First-principles data

Formula & Symmetry & measured & Functional & Remark & Result \\
\hline
Mn4SSeTe2 & No. 160 & - & MACE-MPA-0 (machine-learned potential) & - & bulk modulus 37 GPa \\
Li2AuSb & No. 216 & - & LAK & - & DOS within ~0.2 eV of E_F 0.056 states/eV per atom \\
diamond-cubic Ge & Fd-3m & volume = 22.64 Å³/atom (298 K, diffraction) & GFN1-xTB (tight binding) & - & volume per atom 24.4 Å3/atom \\
CaGa2 & P6/mmm & CaGa2 (P63/mmc): formation enthalpy = -116 kJ/mol (give or take 0.05, at 298 K, by liquid-gallium solution calorimetry) & DFT (PBEsol) & - & ΔE_f -0.51 eV atom⁻¹ \\
ZB indium monophosphide & - & shear modulus = 34 GPa, Young's modulus = 86 GPa, C11 = 102.2 GPa (zinc-blende, single crystal, 298 K, average of three measurements, ultrasound velocity), C12 = 57.6 GPa (single crystal, 298 K), C44 = 46 GPa (cubic ZnS structure), Poisson's ratio = 0.369 (zincblende, single crystal, 300 K, stress and transverse strain within {111} plane, from measured elastic constants, ultrasonic wave velocities) & GFN1-xTB (tight binding) & - & G_Hill 25.82 GPa; polycrystalline Young's modulus (Hill) 68.76 GPa; elastic stiffness constant C11 91.23 GPa; elastic stiffness constant C12 56.44 GPa; elastic stiffness constant C44 33.64 GPa; VRH Poisson's ratio 0.332 \\
cobaltous oxide & No. 36 & CoO (Fm-3m): volume = 9.68 Å³/atom (diffraction) & rigid-ion Morse (force field) & doubtful: it relaxed to a cell whose proportions differ from the given one's by over 8% & volume per atom 12.0 Å3/atom \\
ZrPb3 & No. 139 & - & DFT (PBE) & - & DOS within ~0.2 eV of E_F 0.641 states/eV per atom \\
KNaNiF5 & No. 12 & - & PBE+U & - & lattice parameter a 12.52 angstrom; b lattice parameter 5.594 angstrom; length of lattice vector c 7.178 angstrom; β angle of the conventional unit cell 116.6 deg \\